DFT results

At the r²SCAN+U level, CaW3O9 (P2_1/m, No. 11) shows a density of 7.50 g/cm3, a formation energy with respect to competing phases of 19 meV/atom and a D(EF) of 0.11 per eV per atom.
According to r²SCAN+U+rVV10, 1T-chromium ditelluride has a magnetic moment of 0.00 μ_B/atom. In experiments on it, the saturation moment per atom is 0.7 μB (magnetisation).
According to r2SCAN meta-GGA, a S interstitial (S_i) in ordered Hf0.5Zr0.5O2 (P2_1/c, No. 14) has a binding energy Eb of one inserted S atom of -4.06 eV, a relaxation volume Ω_rel of an interstitial sulfur atom of 8.5 Å3 and a total magnetic moment of the cell with one extra S atom relative to the pristine cell of 0.00 μ_B.
According to r2SCAN meta-GGA, a Cu2GeO3(010) slab (Cc, No. 9) has an ionisation energy of 5.03 eV.
At the r²SCAN+rVV10 level, Ba2In2Sb3 (C2/m, No. 12) shows a density of 5.81 g/cm3, a formation energy with respect to competing phases of 36 meV/atom, a cohesive energy of 3.40 eV/atom and a D(EF) of 0.17 per eV per atom.
According to r²SCAN+rVV10, Sn3S4 (P2_1/c, No. 14) has a volume of 24.2 A^3/atom.
At the the study of adsorption in HSE06 (starting from r²SCAN's structures) level, a Pd5Se(111) slab (C2/m, No. 12) (remark: on one of two sides that nearly tie) shows a CH3 adsorption energy (HSE06) of 0.60 eV and a HSE06 adsorption energy difference E_ads(C) − E_ads(CH3) of 1.02 eV.
At the r²SCAN+rVV10 level, a dibromodichlorosilane(102) slab (C2/c, No. 15) shows a γ_surf of 0.10 J m-2.
According to a hydrogen-like model (on r²SCAN+rVV10's band mass), Cl on S's site in TlBS2 (R-3m) (remark: a hydrogen-like estimate) has a HSE06-calculated depth ΔE of the deepest defect level from the closer of Ec and Ev of 0.12 eV and a HSE06 dopant donor ionization energy EC − ED of 0.12 eV.
At the r2SCAN meta-GGA level, Sc3In2Ga (P4/mmm) shows a compression modulus of 75 GPa.
At the r2SCAN meta-GGA level, YMn2Ge2 (I4/mmm, No. 139) shows a magnetic moment of 0.00 μ_B/atom.
At the DFT (PBEsol) level, Mn11Pd21 (P4/mmm) shows a magnetic moment of 0.61 μ_B/atom.